Compound, Symmetry, System, Method, Remark, Result, expt.
ordered Ga₀.₇₅Al₀.₂₅P₀.₅As₀.₅ (010), "Cm, #8", 5.9 Å slab, DFT-r2SCAN, doubtful: it includes the strain energy of another functional's geometry, surface energy 0.9 J/m², -
ordered ZnS₀.₂₅Se₀.₂₅Te₀.₅, "P3m1, #156", "neutral point defect V_Te (site 2 of 2), 32-atom simulation cell", DFT-r2SCAN, -, mean outward shift of the defect site's first shell of neighbours -0.108 Å; largest shift of a host atom 1.088 Å, -
PdSr₂O₃ (001), "Immm, #71", 12.7 Å slab, rev-vdW-DF2, -, ionization potential 3.1 eV, -
3R-molybdenum diselenide, -, -, TPSS, -, mean electron mass 0.54 electron masses, "MoSe2 (1H monolayer, P63/mmc): electron mass 0.8 m_e (monolayer, temperature dependence of Shubnikov-de Haas oscillation amplitude)"
TiZrHfN₃ (010), "Imm2, #44", 6.7 Å slab, DFT-PBE, -, density of states within about 0.2 eV of the Fermi level 0.333 states/eV per atom, -
rock salt niobium monocarbide, -, -, PET-MAD-S 1.6 (machine-learned potential), -, volume 11 Å³ per atom, volume 11.16 Å³/atom (diffraction)
ordered In₀.₄Ga₀.₆P (010), "Cm, #8", 6.0 Å slab, DFT-r2SCAN, -, electron affinity 4.7 eV, -
MgTiO₃ (magnesium metatitanate), "C2/m, #12", "(001) surface, 12.7 Å slab", DFT-r2SCAN, -, ionization potential 6.8 eV, -